{"formula": "scandia (Sc2O3)", "sg": "Immm", "case": "on the lattice of Ti2O3", "xc": "r2SCAN", "mean nearest-neighbour (NN) spacing [angstrom]": 2.004, "⟨dNN⟩ (Sc site, 6-fold coordination) [angstrom]": 2.022}
{"formula": "Pt4SiP", "sg": "R-3m", "xc": "r²SCAN+SOC", "volume per atom [Å^3/atom]": 15.5}
{"formula": "Ca3ZnO4 (calcium zinc oxide)", "sg": "I4/mmm", "xc": "MACE-MPA-0 (machine-learned potential)", "remark": "without LO-TO splitting", "highest phonon wavenumber at q = 0 (without LO–TO splitting) [1/cm]": 428}
{"formula": "In2Ga3As4Sb", "sg": "I-4m2", "xc": "HSE06", "remark": "doubtful: it includes the strain energy of another functional's geometry", "E_f [eV atom⁻¹]": -0.34}
{"formula": "SrCl2", "sg": "P42/mnm", "case": "on the lattice of CaCl2", "measured": "unstrained SrCl2 (Fm-3m): refractive index = 1.65 (at 589 nm)", "xc": "HSE06+BSE", "binding energy of the lowest zero-momentum exciton [eV]": 1.222, "energy of the first bright exciton [eV]": 6.151, "BSE refractive index at 589 nm": 1.797}
{"formula": "ordered In0.6Ga0.4As0.4P0.6", "sg": "R3m", "xc": "r²SCAN+SOC", "theoretical Eg^dir [eV]": 0.294}
{"formula": "Sr2AuBiO6 (strontium gold bismuth oxide)", "sg": "C2/m", "xc": "MACE-MPA-0+D3(BJ) (machine-learned potential)", "Hill-averaged shear modulus GH [GPa]": 29.16, "Hill-averaged Young's modulus [GPa]": 78.36, "Voigt-Reuss-Hill Poisson ratio ν_VRH": 0.344, "polycrystalline P-wave velocity [km s⁻¹]": 4.078, "aggregate shear-wave velocity VS [km s⁻¹]": 1.991, "elastic-constant Debye temperature TD [K]": 268.3}
{"formula": "ordered In0.25Al0.75P0.5Sb0.5", "sg": "Cm", "case": "-1% biaxial strain in the (001) plane", "xc": "PBEsol", "E(ε) − E(0) [meV per atom]": 1.755, "average in-plane stress (tensile positive) [GPa]": -1.109}
{"formula": "zinc(II) oxide (ZnO)", "case": "-2.25% biaxial strain in the (10-10) plane", "measured": "unstrained ZnO (P63mc): highest zone-centre phonon = 551.7 cm⁻¹ (single crystal, 10 K, inelastic neutron scattering)", "xc": "PBEsol", "remark": "without LO-TO splitting", "highest phonon wavenumber at q = 0 (without LO–TO splitting) [1/cm]": 537}
{"formula": "B6Ge", "sg": "R-3m", "xc": "r2SCAN", "ρ_calc [g cm⁻³]": 3.425, "mean nearest-neighbour (NN) spacing [angstrom]": 1.793, "lattice parameter along the a axis [angstrom]": 6.244, "lattice parameter c [angstrom]": 11.84, "⟨dNN⟩ (Ge site, 3-fold coordination) [angstrom]": 2.001}
{"formula": "In2SSe2", "sg": "Cm", "xc": "PBEsol", "volume per atom [Å^3/atom]": 27.5}
{"formula": "LaSc2In3Te6 (lanthanum scandium indium telluride)", "sg": "Cm", "xc": "LDA", "volume per atom [Å^3/atom]": 30.7}
{"formula": "NbTi3Sb2P2", "sg": "P3m1", "case": "-1.5% uniaxial strain along [0001]", "xc": "PET-OMat-S (machine-learned potential)", "volume per atom [Å^3/atom]": 18.3}
{"formula": "ordered Sn0.25Si0.125Ge0.625", "sg": "Cm", "case": "+3% biaxial strain in the (001) plane, other dimensions held", "xc": "PET-MAD-S 1.6 (machine-learned potential)", "lowest optical phonon frequency at Γ (imaginary shown as negative) [1/cm]": 56.74}
{"formula": "Ca3Sn2PbSe6", "sg": "C2/m", "xc": "PBEsol", "lowest optical phonon frequency at Γ (imaginary shown as negative) [1/cm]": 45.80}
{"formula": "LaRuNiP2 (lanthanum ruthenium nickel phosphide)", "sg": "I-4m2", "xc": "HSE06", "lowest optical phonon frequency at Γ (imaginary shown as negative) [1/cm]": 95.80}
{"formula": "ZnCd2Al2S6 (zinc cadmium aluminum sulfide)", "sg": "P1", "xc": "PBEsol", "lowest optical phonon frequency at Γ (imaginary shown as negative) [1/cm]": 50.95, "orientationally averaged electronic relative permittivity εr,∞": 5.447, "n_avg (long-wavelength limit, mean over directions)": 2.334}
{"formula": "intermetallic TiTaMoAl", "sg": "Pmmm", "xc": "HSE06", "E_f [eV atom⁻¹]": -0.21}
{"formula": "BaRa3F8", "sg": "Pm-3m", "xc": "PET-MAD-S 1.6+D3(BJ) (machine-learned potential)", "bulk modulus B0 [GPa]": 53}
{"formula": "orthorhombic tridymite (silicon dioxide)", "sg": "C2221", "case": "-3% uniaxial strain along [001], other dimensions held", "xc": "Vashishta (force field)", "E(ε) − E(0) [meV per atom]": 1.918, "uniaxial stress (tension positive) [GPa]": -1.494}
{"formula": "BeIn2SnAs2P2", "sg": "C2", "xc": "PBEsol", "volume per atom [Å^3/atom]": 23.6}
{"formula": "distrontium cuprate (Sr2CuO3)", "sg": "Immm", "case": "+2% biaxial strain in the (010) plane", "xc": "r2SCAN", "longest center-to-vertex distance in the Cu coordination polyhedron [angstrom]": 1.974, "ε⊥ (normal to the (010) plane) [%]": -1.247}
{"formula": "ordered Cd0.4Hg0.4Zn0.2Te", "sg": "Imm2", "xc": "Stillinger-Weber (force field)", "bulk modulus B0 [GPa]": 44}
{"formula": "RuTiAl", "sg": "I4mm", "xc": "PBEsol+SOC", "net magnetic moment μ [μB/atom]": 0.25}